DFT results

crystal	space group	system	functional	remark	result	observed
Ni-Ru-Al compound NiRuAl₃	Cmmm	-	HSE12s+SOC	-	mean density of states in a window of roughly ±0.4 eV centred on EF 0.350 states/eV per atom	-
CsLaSi₂O₆	P4/mmm	-	vdW-DF-cx	-	calculated direct gap Eg,dir 1.388 eV	-
Fe2S3	P21/m	-	PBEsol+DMFT	-	largest paramagnetic-state d-shell local moment at long times 0.493 Bohr magnetons; maximum instantaneous local moment of a d shell 1.757 Bohr magnetons; quasi-particle mass in units of the bare band mass 1.479	-
In3N2Sb	P31m	-	PET-OMAD-S (machine-learned potential)	-	cell volume per atom 20.6 Å^3/atom	-
CsSrCaO6Br	R3	-	DSH	-	calculated bandgap energy 5.25 eV	-
CaCu3O4	Cmmm	-0.5% uniaxial strain along [010]	r2SCAN+D3(BJ)	-	highest spin magnetic moment among all atomic sites 0.572 Bohr magnetons	-
Ni-Cu-Al compound NiCu₂Al₄	Cmmm	-	DFT (PBEsol)	without LO-TO splitting	maximum zone-center phonon frequency (no LO-TO splitting) 374 cm-1	-
Y₂Si₂O₇	Fd3̄m	-	DFT (PBEsol)	-	elastic stiffness c44 137.7 GPa; Voigt-Reuss-Hill Poisson ratio ν_VRH 0.252; longitudinal acoustic velocity (polycrystalline average) 9.021 km/s; vt (polycrystal) 5.198 km/s; Debye characteristic temperature from elastic data 795.9 K	Y2Si2O7 (C2/m): Poisson's ratio = 0.32
Nb5Mo3	P4/mmm	at 5 GPa	r2SCAN meta-GGA	-	a 3.209 Å; unit-cell parameter c 12.91 Å; crystal density 9.400 g/cm³; mean nearest-neighbor separation 2.756 Å; minimum first-shell distance around Nb 2.748 Å; longest center-to-vertex distance in the Nb coordination polyhedron 3.297 Å	-
FeCoPd4Ni10	C2/m	-	HSE03	-	magnetization M 0.91 μB per atom	-
hafnium indium carbide (Hf₂In₂C)	R3̄m	+3% biaxial strain in the (0001) plane, other dimensions held	PET-OMat-S (machine-learned potential)	-	energy relative to the unstrained structure 25.68 meV atom⁻¹; half-trace of the in-plane stress tensor (compression negative) 6.534 GPa	-
gold silver phosphide (Au₅AgP)	P4/mmm	-	DFT-LDA	-	mean density of states in a window of roughly ±0.2 eV centred on EF 0.324 states/eV per atom	-
Mn2Pd3Ag4Au2	C2/m	spins alternating (001) planes	DFT (PBEsol)	-	calculated bandgap energy 0.00 eV	-
1T-TiS2	P-3m1	-	PET-OMat-S (machine-learned potential)	doubtful: it includes the strain energy of another functional's geometry	E_form -1.28 eV/atom	formation enthalpy = -407.1 kJ/mol (A (low-temperature solid), 298 K)
tantalum chromium aluminum carbide (Ta₂Cr₂AlC₃)	P6₃/mmc	-0.5% biaxial strain in the (0001) plane	r2SCAN meta-GGA	-	mean density of states in a window of roughly ±0.4 eV centred on EF 0.233 states/eV per atom; spin polarization P close to the Fermi level 5.10 %; highest spin magnetic moment among all atomic sites 1.695 Bohr magnetons	-
GdLa3O	P4/mmm	-	DFT (PBEsol)	-	Debye characteristic temperature from elastic data 232.8 K	-